Simulation summary

Calculations on alpha-cristobalite silica (P41212) with PBE yield a lowest optical phonon at the zone centre (negative if imaginary) of 38.95 cm⁻¹ and a mean electronic relative permittivity of 2.220. Measurements on SiO2 (P41212) find an electronic permittivity of 2.2 (along c).
Calculations on tetragonal YTOS (I4/mmm) (under 4 GPa pressure) with PBEsol yield a lowest optical phonon at the zone centre (negative if imaginary) of 74.26 cm⁻¹.
With PBEsol, we obtain for In2AlSb3 (I-4m2) (+1% biaxial strain in the (001) plane) a lowest optical phonon at the zone centre (negative if imaginary) of 39.34 cm⁻¹.
With LDA, we obtain for trigonal As2 Ga1 In1 (P3m1) a lowest optical phonon at the zone centre (negative if imaginary) of 44.28 cm⁻¹.
Calculations on orthorhombic As1 In2 N1 (Pmn21) (biaxially strained by +3.6% in the (001) plane) with PBE+D3(BJ) yield a lowest optical phonon at the zone centre (negative if imaginary) of 39.73 cm⁻¹.
With PBE+D3(BJ), we obtain for hexagonal Al1 As2 B1 (P-6m2) (remark: doubtful) a lowest optical phonon at the zone centre (negative if imaginary) of -229.4 cm⁻¹.
Calculations on Sc2GaAlO6 (P-6m2) with MACE-MPA-0 (machine-learned potential) yield a lowest optical phonon at the zone centre (negative if imaginary) of 119.2 cm⁻¹.
With GFN1-xTB (tight binding), we obtain for hexagonal tin (P63/mmc) a lowest optical phonon at the zone centre (negative if imaginary) of 24.38 cm⁻¹.
Calculations on rhombohedral In1 P2 Tl1 (R3m) with LDA yield a lowest optical phonon at the zone centre (negative if imaginary) of 43.14 cm⁻¹.
Calculations on a 2D form of lanthanum diiodide with PBE yield a lowest optical phonon at the zone centre (negative if imaginary) of 62.49 cm⁻¹.
With PBE, we obtain for tetragonal C2 Ge1 Pb1 (P-4m2) (-1% [110] uniaxial strain) a lowest optical phonon at the zone centre (negative if imaginary) of 127.4 cm⁻¹.
Calculations on orthorhombic Hf1 O6 Sr2 Zr1 (Pmm2) with MACE-MPA-0 (machine-learned potential) yield a lowest optical phonon at the zone centre (negative if imaginary) of 44.46 cm⁻¹.
With PET-OMat-S (machine-learned potential), we obtain for 4H-Ge (P63/mmc) (+2.4% biaxial strain in the (0001) plane) a lowest optical phonon at the zone centre (negative if imaginary) of 47.76 cm⁻¹.
With MACE-MPA-0 (machine-learned potential), we obtain for orthorhombic Ca2 O6 Sc1 Ta1 (Pmm2) a lowest optical phonon at the zone centre (negative if imaginary) of 66.99 cm⁻¹.
Calculations on alpha-lithium aluminate (+1% biaxial (0001) strain at constant perpendicular cell length) with rigid-ion Morse (force field) yield a lowest optical phonon at the zone centre (negative if imaginary) of 279.2 cm⁻¹.
Calculations on L10 TiGa (+2.4% biaxial (001) strain at constant perpendicular cell length) with PET-MAD-S 1.6 (machine-learned potential) yield a lowest optical phonon at the zone centre (negative if imaginary) of 186.9 cm⁻¹.
With revPBE, we obtain for hexagonal Cu2 Se1 Te1 (P-6m2) (biaxially strained by -1% in the (0001) plane) a lowest optical phonon at the zone centre (negative if imaginary) of 87.26 cm⁻¹.
With PBE, we obtain for trigonal Al1 As1 Ga2 P2 (P3m1) a lowest optical phonon at the zone centre (negative if imaginary) of 64.54 cm⁻¹.
Calculations on rhombohedral C2 Sc1 Ta1 (R-3m) (biaxially strained by -0.8% in the (0001) plane) with PET-OMAD-S (machine-learned potential) yield a lowest optical phonon at the zone centre (negative if imaginary) of 196.8 cm⁻¹.
With PBE, we obtain for Ba2LuNbO6 (Fm-3m) (remark: doubtful) a lowest optical phonon at the zone centre (negative if imaginary) of 35.64 cm⁻¹.
Calculations on hexagonal iron(II) sulfide (P63/mmc) with PET-OMat-S (machine-learned potential) (remark: doubtful: it relaxed to a cell whose proportions differ from the given one's by over 8%) yield a lowest optical phonon at the zone centre (negative if imaginary) of 111.0 cm⁻¹.
With PBE, we obtain for cubic Mg3 Sn1 (Pm-3m) a lowest optical phonon at the zone centre (negative if imaginary) of 123.0 cm⁻¹.
Calculations on rhombohedral N2 Ru1 Zr1 (R-3m) (-3% [11-20] uniaxial strain) with SevenNet-0+D3(BJ) (machine-learned potential) yield a lowest optical phonon at the zone centre (negative if imaginary) of -167.4 cm⁻¹.
Calculations on trigonal Al3 As1 P2 (P3m1) (biaxially strained by +2.25% in the (10-10) plane) with PET-MAD-S 1.6 (machine-learned potential) yield a lowest optical phonon at the zone centre (negative if imaginary) of 81.27 cm⁻¹.